First-principles data

Formula  Symmetry  Theory  Result  expt.
Ta2O5  C2/m  DFT-HSE06  calculated minimum direct band gap 4.48 eV; calculated band gap with SOC 3.80 eV; calculated minimum direct band gap with spin-orbit coupling 4.41 eV  Ta2O5 (Amm2): band gap = 4.0 eV (powder, diffuse reflectance); Ta2O5 (phase not stated): band gap = 3.9 eV
C9H18N4O6  P1  DFT-HSE06  calculated minimum direct band gap 6.31 eV; calculated band gap with SOC 6.25 eV  -
CaCl4CsK  I4mm, no. 107  DFT-HSE06  calculated minimum direct band gap 6.42 eV; calculated band gap with SOC 6.29 eV  -
C13H16N6O  P-1, no. 2  DFT-HSE06  calculated minimum direct band gap 4.26 eV; calculated band gap with SOC 4.13 eV  -
scheelite-type PbWO4  I41/a  DFT-HSE06  calculated minimum direct band gap 4.55 eV; calculated band gap with SOC 4.17 eV; calculated minimum direct band gap with spin-orbit coupling 4.29 eV  optical gap = 4.3 eV (exciton peak from polarized reflectivity), band gap = 4.7 eV (thermoluminescence and photocurrent)
Ca3Mn2O7  I4/mmm  GW (G0W0 from r2SCAN)  calculated minimum direct band gap 2.90 eV; calculated band gap with SOC 2.89 eV; Z factor at the valence band edge 0.70; renormalisation factor Z at the conduction-band minimum 0.70  Ca3Mn2O7 (Cmc21): band gap = 1.29 eV (polycrystal, 295 K, diffuse reflectance)
Cl5CoRb3  I4/mcm, no. 140  DFT-HSE06  calculated minimum direct band gap 4.69 eV  -
Bi2GeNiO6  R3, no. 146  DFT-HSE06  calculated minimum direct band gap 4.22 eV; calculated band gap with SOC 3.73 eV  -
NaCo(CO3)(SO4)  P1  DFT-HSE06  calculated minimum direct band gap 2.04 eV  -
Mg(NO3)2 (magnesium dinitrate)  Pa-3, no. 205  DFT-HSE06  calculated minimum direct band gap 5.95 eV; calculated band gap with SOC 5.95 eV  -
C9H10BrNO  Cc  DFT-HSE06  calculated minimum direct band gap 4.10 eV; calculated band gap with SOC 4.09 eV  -
C11H11BF2O3S  P-1, no. 2  DFT-HSE06  calculated minimum direct band gap 3.10 eV; calculated band gap with SOC 3.00 eV  -
C4H6N4O8  P-1, no. 2  DFT-HSE06  calculated minimum direct band gap 5.26 eV; calculated band gap with SOC 5.18 eV  -
CaGa2O(BO3)2  R32  DFT-HSE06  calculated minimum direct band gap 5.80 eV; calculated band gap with SOC 5.76 eV  -
C36H16F10O2  P-1, no. 2  DFT-HSE06  calculated minimum direct band gap 2.42 eV; calculated band gap with SOC 2.42 eV  -
AsBiCdSr2  Cmc21, no. 36  DFT-HSE06  calculated minimum direct band gap 0.76 eV; calculated band gap with SOC 0.41 eV; calculated minimum direct band gap with spin-orbit coupling 0.41 eV  -
CeCsSTe  P-6m2, no. 187  DFT-HSE06  calculated minimum direct band gap 2.26 eV  -
KAsP2O8  R-3  DFT-HSE06  calculated minimum direct band gap 5.66 eV; calculated band gap with SOC 5.49 eV  -
MoSSe3W  P3m1, no. 156  DFT-HSE06  calculated minimum direct band gap 0.71 eV; calculated band gap with SOC 0.46 eV; calculated minimum direct band gap with spin-orbit coupling 0.46 eV  -
Dion–Jacobson rubidium lanthanum tantalate  -  DFT-HSE06  calculated minimum direct band gap 4.07 eV; calculated band gap with SOC 3.87 eV; calculated minimum direct band gap with spin-orbit coupling 4.01 eV  band gap = 3.88 eV (powder, diffuse reflectance)
AgS4TiZr  Imm2, no. 44  DFT-HSE06  calculated minimum direct band gap 0.87 eV  -
MgO (magnesium monoxide)  P42/mnm, no. 136  DFT-r2SCAN  calculated minimum direct band gap 4.17 eV  MgO (Fm-3m): band gap = 7.83 eV
TlUCl6  C2/m  DFT-HSE06  calculated minimum direct band gap 3.47 eV  -
MnO4Pd  C2/m, no. 12  DFT-HSE06  calculated minimum direct band gap 2.86 eV  -